Simulation summary

1. rock-salt MgO, at the r²SCAN equilibrium geometry: evGW0 calculated energy gap 8.4 eV; vs lab value: band gap 7.7 eV (approximate)
2. KAg₂SbS₄ (I4̄2m, no. 121): PBE+D3 E_f -0.4 eV atom⁻¹
3. CsCl-type TlCl: PET-MAD (a learned potential that was trained on r2SCAN), at its own relaxed structure and not DFT's atomic volume 28 A^3/atom; vs lab value: volume 29.68 Å³/atom (diffraction)
4. ZrCl₄ (P2/c, no. 13): BLYP (remark: it relaxed far from the starting structure) E_f -1.9 eV atom⁻¹; vs lab value: formation enthalpy -980.5 kJ/mol, or -2.032 eV/atom (single crystal, 298 K)
5. rhombohedral Sb (R-3m): revPBE a-axis length 4.392 Å, length of lattice vector c 11.822 Å; vs lab value: a = 4.31, c = 11.279 Å (powder, 298 K)
6. CoTiO₃ (R3̄, no. 148): HSE06 (remark: the highest polar mode's) TO phonon frequency at Γ 700 cm^-1
7. Heusler Pd₂TiIn: rev-vdW-DF2 spin moment at the Ti site 0.00 Bohr magnetons
8. columbite NiNb₂O₆: BEEF-vdW E_f -2.2 eV atom⁻¹
9. inverse spinel NiFe₂O₄ (Imma, no. 74), cell and ions relaxed in r2SCAN+U: G0W0@r2SCAN calculated min. direct gap 1.92 eV
10. berndtite (SnS₂) (P3̄m1, no. 164): B3LYP (remark: it relaxed far from the starting structure; without LO-TO splitting) highest Γ-point phonon frequency 340 cm^-1; vs lab value: highest zone-centre phonon 339 cm⁻¹ (single crystal, room-temperature far-infrared reflectivity)
11. Cs₂CrO₄ (Pnma, no. 62): rVV10 atomic volume 21 A^3/atom; vs lab value: volume 20.71 Å³/atom (diffraction)
12. LaCuOTe (P4/nmm): r2SCAN+rVV10 E_f -2.1 eV atom⁻¹
13. rock-salt RbI: vdW-DF2 longitudinal sound speed 2.37 km/s, transverse elastic wave velocity 1.29 km/s, TD 107 K; vs lab value: longitudinal speed of sound 2.245 km/s (298 K), transverse speed of sound 1.16 km/s (B1, polycrystal), Debye temperature 115 K (NaCl type)
14. antifluorite Na₂Se (Fm3̄m, no. 225): PBE0 calculated energy gap 3.6 eV
15. ErCl₃ (C2/m, no. 12): vdW-DF3-opt2 a-axis length 6.734 Å, b-axis lattice constant 11.618 Å, length of lattice vector c 6.293 Å, unit cell parameter beta 110.90 degrees
16. FeB-type HfSi: optB86b-vdW E_f -0.8 eV atom⁻¹; vs lab value: formation enthalpy -34 kcal/mol (298 K, listed as formation energy)
17. LaRh (Cmcm, no. 63): r²SCAN a-axis length 3.968 Å, b-axis lattice constant 11.504 Å, length of lattice vector c 4.136 Å
18. CsCu₂I₃ (Cmcm, no. 63): HSE06, corrected for spin-orbit coupling E_f -0.8 eV atom⁻¹
19. PtSe₂ (P3̄m1, no. 164), based on the r²SCAN-rVV10 crystal structure: HISS calculated min. direct gap 1.05 eV
20. Na₂SO₄-V: r2SCAN+D3 atomic volume 12 A^3/atom; vs lab value: volume 12.67 Å³/atom (diffraction)
21. CsLu₇Se₁₁ (Cmce, no. 64): HSEsol atomic volume 28 A^3/atom; vs lab value: volume 28.19 Å³/atom (293 K, diffraction)
22. cubic BaZrO₃: GGA-PBEsol ε(0) 75; vs lab value: static permittivity 43 (cubic perovskite)
23. alpha-Mg: revPBE+D3 bulk modulus 42 GPa; vs lab value: bulk modulus 35.4 GPa (hcp, polycrystal)
24. Ag₅IO₆ (R3̄c, no. 167): r2SCAN0 a-axis length 5.903 Å, length of lattice vector c 32.234 Å; vs lab value: a = 5.937, c = 32.147 Å (diffraction)